{"compound": "Bi2As", "space_group": "C2/m", "method": "r2SCAN+rVV10", "bulk modulus [GPa]": 37}
{"compound": "FeGaMoO6", "space_group": "P-6m2", "method": "r2SCAN+U", "bulk modulus [GPa]": 107}
{"compound": "CaCoN", "space_group": "P4_2/mmc", "method": "PBEsol", "bulk modulus [GPa]": 117}
{"compound": "CuCrO2", "space_group": "R-3m", "method": "r2SCAN+U+rVV10", "bulk modulus [GPa]": 174, "expt.": "bulk modulus = 156 GPa (3-layer polytype, powder, synchrotron XRD in diamond anvil cell)"}
{"compound": "BaBiFS2", "space_group": "Pmn2_1", "method": "r2SCAN+rVV10", "bulk modulus [GPa]": 42}
{"compound": "TiMo3B8", "space_group": "Pm", "method": "r2SCAN", "bulk modulus [GPa]": 300}
{"compound": "F6Mn2V", "space_group": "P4_2/mnm", "method": "r2SCAN+U", "bulk modulus [GPa]": 98}
{"compound": "Co7H", "space_group": "R-3m", "method": "r2SCAN", "bulk modulus [GPa]": 205}
{"compound": "Ca2PbTe3", "space_group": "I4/mmm", "method": "r2SCAN+rVV10", "bulk modulus [GPa]": 43}
{"compound": "CsNa2YAl2V8Si14O46", "space_group": "P1", "method": "r2SCAN+U+rVV10", "bulk modulus [GPa]": 24}
{"compound": "CFeY3", "space_group": "Cmcm", "method": "PBEsol", "bulk modulus [GPa]": 66}
{"compound": "BiHfNb3S", "space_group": "P4mm", "method": "r2SCAN", "bulk modulus [GPa]": 98}